First-principles data

* hexagonal Mg2Y (P6/mmm): OFR2 formation energy from the elements -0.08 eV atom⁻¹ [measured: Mg2Y (P63/mmc): formation enthalpy -36.01 kJ/mol (calorimetry)]
* tetragonal TaGa2Al3 (P-4m2): TM formation energy from the elements -0.12 eV atom⁻¹
* tetragonal YNbGe (P4/nmm): OFR2 (remark: doubtful: it includes the strain energy of another functional's geometry) formation energy from the elements -0.70 eV atom⁻¹
* monoclinic Cs2Be2Br5Cl (Cm): PBEsol formation energy from the elements -1.56 eV atom⁻¹
* orthorhombic In3AsS2 (Immm): RPA@r2SCAN formation energy from the elements -0.50 eV atom⁻¹
* monoclinic Ti2Pt2S3Se5 (Pm): rVV10 formation energy from the elements -0.77 eV atom⁻¹
* Ca2SiO4 (C2/c): PBEsol formation energy from the elements -3.10 eV atom⁻¹ [measured: Ca2SiO4 (β, P21/c): formation enthalpy -551.5 kcal/mol, or -3.416 eV/atom (298 K)]
* triclinic Ag2LiInBr2Cl4 (P1): r2SCAN+D4 (remark: doubtful: it includes the strain energy of another functional's geometry) formation energy from the elements -1.19 eV atom⁻¹